| Crystal | Space group | System | Theory | Remark | Result | measured |
|---|---|---|---|---|---|---|
| Mo₅Fe₃Ni₂ | #8 | under 10 GPa pressure | r2SCAN+rVV10 | - | DOS within ~0.2 eV of EF 0.834 states/eV per atom; spin polarisation of the electronic states near the Fermi level -16.35 %; maximum site-projected spin moment 2.730 Bohr magnetons | - |
| Mn₂AlB₂ MAB phase | - | - | MVS | - | DOS within ~0.2 eV of EF 0.679 states/eV per atom; spin polarisation of the electronic states near the Fermi level -30.66 %; maximum site-projected spin moment 2.317 Bohr magnetons | ordered moment = 0.71 μB (for Mn, at 1.6 K, by neutron diffraction) |
| PbSiGe₂ | #25 | cell parameters taken from SnSiGe₂ | r²SCAN | - | DOS within ~0.2 eV of EF 0.045 states/eV per atom; G_VRH 38.64 GPa; Young's modulus E in the Hill approximation 98.20 GPa; polycrystalline Poisson's ratio ν (Hill average) 0.271; longitudinal sound velocity vl (polycrystalline) 4.404 km s⁻¹; transverse sound velocity vt of the polycrystalline aggregate 2.470 km s⁻¹ | - |
| ZrHg₂Sb | #119 | - | LDA | - | DOS within ~0.2 eV of EF 0.517 states/eV per atom; average vF 4.334 10⁵ m/s | - |
| Y₂AlBN₄ | #187 | - | r²SCAN | - | DOS within ~0.2 eV of EF 0.516 states/eV per atom | - |
| Mn₅Ni | #123 | - | LDA | - | DOS within ~0.2 eV of EF 1.519 states/eV per atom; maximum site-projected spin moment 0.001 Bohr magnetons | - |
| WAu₄ | #87 | - | r2SCAN+rVV10 | - | DOS within ~0.2 eV of EF 0.894 states/eV per atom | - |
| ZrTiMoCo | #99 | - | PBEsol | - | DOS within ~0.2 eV of EF 0.944 states/eV per atom; average vF 2.844 10⁵ m/s; spin polarisation of the electronic states near the Fermi level -8.53 %; maximum site-projected spin moment 0.449 Bohr magnetons; magnetocrystalline anisotropy energy E_MCA (positive favors an easy axis) 0.007 meV per atom; magnetocrystalline anisotropy energy density (positive for an easy axis) 0.074 MJ/m³ | - |
| NiGe₂SeTe₂ | #139 | - | r²SCAN | not the ground state; doubtful | DOS within ~0.2 eV of EF 0.529 states/eV per atom | - |
| CoCu | #164 | under 10 GPa pressure | r²SCAN | - | DOS within ~0.2 eV of EF 0.575 states/eV per atom; spin polarisation of the electronic states near the Fermi level -54.43 %; maximum site-projected spin moment 1.825 Bohr magnetons | - |
| Zr₂Ta₃Cr | #166 | +2.4% strain applied along the [11̄00] axis | rVV10 | - | DOS within ~0.2 eV of EF 1.476 states/eV per atom | - |
| Hf₃Pt | #223 | - | PBEsol+SOC | - | DOS within ~0.2 eV of EF 1.125 states/eV per atom | - |
| BaIrF6 | R-3m | +3% uniaxial strain along [11-20] | r2SCAN-L | - | DOS within ~0.2 eV of EF 0.741 states/eV per atom; spin polarisation of the electronic states near the Fermi level -99.19 %; maximum site-projected spin moment 0.675 Bohr magnetons | - |
| NpCuPO | P4/nmm | +1.6% uniaxial strain along [001] | PBEsol | - | DOS within ~0.2 eV of EF 1.341 states/eV per atom; spin polarisation of the electronic states near the Fermi level 95.36 %; maximum site-projected spin moment 3.193 Bohr magnetons; ΔE vs. the undeformed cell 1.460 meV per atom; uniaxial stress σ (positive in tension) 2.326 GPa | - |
| TiSnTaSe6 | P3m1 | - | LDA | - | DOS within ~0.2 eV of EF 0.349 states/eV per atom | - |
| TiMn₂In | #123 | cell parameters taken from TiMn₂Al | TM | doubtful | DOS within ~0.2 eV of EF 0.494 states/eV per atom; average vF 2.517 10⁵ m/s; spin polarisation of the electronic states near the Fermi level -48.50 %; maximum site-projected spin moment 1.807 Bohr magnetons | - |